CuSiN2 [I-42d], at 2.5 GPa by DFT-PBE -> max. atomic spin moment ms 0.499 Bohr magnetons
layered lithium niobite, pressurized to 1.5 GPa by DFT-r2SCAN -> volume per atom 9 Å3/atom; vs experiment: LiNbO2 (P63/mmc) at ambient pressure: volume = 9.66 Å³/atom (diffraction)
dibarium titanate (Ba2TiO4) [I4/mmm], keeping the Sr2TiO4 lattice by DFT-PBEsol -> modulus of rigidity (Hill average) 56.68 GPa, Hill-averaged Young's modulus 156.1 GPa, C11 335.6 GPa, C12 140.0 GPa, C13 140.1 GPa
IrRhPt6 [P-6m2], under biaxial strain of -3.6% in the (0001) plane by rev-vdW-DF2 -> mean density of states in a window of roughly ±0.2 eV centred on EF 1.548 states/eV per atom
GeSi2N4 [P2_1/m], under biaxial strain of +1% in the (001) plane by DFT-PBEsol (remark: doubtful) -> electron band mass 0.43 m_e
AgAuB2C2 [P-3m1], under biaxial strain of -2% in the (0001) plane by rev-vdW-DF2 -> volume per atom 11 Å3/atom
alpha-trigermanium tetranitride, under biaxial strain of +2% in the (10-10) plane by DFT-PBE -> computed band gap Eg 2.1 eV
RuIr2Ni3Si3 [Amm2] by RPBE -> mean density of states in a window of roughly ±0.2 eV centred on EF 0.505 states/eV per atom
ordered Hf0.75Zr0.25N [Pm-3m] by DFT-PBEsol -> heat of formation -1.9 eV/atom
In2PBr, sheet by DFT-PBEsol -> cell length a 3.803 Å, unit cell dimension b 5.471 Å, average nearest-neighbor distance 2.648 Å, z_max − z_min of the atomic positions 9.394 Å, distance from phosphorus to the closest atom in its first coordination shell 2.557 Å, distance from P to its farthest first-shell neighbor 2.814 Å
hcp metallic rhodium [P6_3/mmc] by revPBE -> volume per atom 14 Å3/atom; vs experiment: Rh (Fm-3m): volume = 13.75 Å³/atom (diffraction)
titanium orthosilicate (TiSiO4) [Cmmm] by WC -> hole effective mass mh* harmonically averaged over directions 1.729 m_e